Calculations on CdSbS2Cl (Pnma) with HSE yield a computed electronic band gap of 2.43 eV. Calculations on the (110) surface of zinc-blende SiGe (F-43m) (3.9 Å film, hydrogen-capped) with PW91 yield a computed electronic band gap of 2.17 eV. In the lab, Si0.5Ge0.5 (alloy, amorphous) shows an optical gap of 1.45 eV (film, hydrogenated a-Si,Ge:H, about 50 at.% Ge, glow discharge, Tauc plot). With GGA-PBEsol, we obtain for GeO4Zr (#119) a computed electronic band gap of 3.05 eV. With GGA-PBE, we obtain for FeLiSSe (#156) a computed electronic band gap of 0.00 eV. Calculations on CdSSeSn (#160) with HSE06@PBE yield a computed electronic band gap of 0.81 eV. Calculations on CuI6Ni2 (#12) with HSEsol (remark: not the ground state) yield a computed electronic band gap of 0.00 eV. With HSE06@PBE, we obtain for the AlBN2(11-20) surface (#160) (5.7 Å thick layer) a computed electronic band gap of 3.95 eV. Calculations on ordered SnGeTe2.25S0.75 (#1) with PBE0 yield a computed electronic band gap of 1.49 eV. Calculations on GeO4Ti (#113) with HSE yield a computed electronic band gap of 3.25 eV. With HSE06@PBE, we obtain for a 2D sheet of Bi2STe2 (#160) (N = 2 layers) a computed electronic band gap of 0.94 eV. Experimentally, bulk Bi2STe2 (R-3m) has a band gap of 0.22 eV (polycrystal, from the Seebeck coefficient against temperature). With rSCAN, we obtain for In2MgN4Sn (#6) a computed electronic band gap of 0.45 eV. Calculations on the C2K2Pt(11-20) surface (#164) (7.6 Å thick layer) with HSE06@PBE yield a computed electronic band gap of 1.20 eV.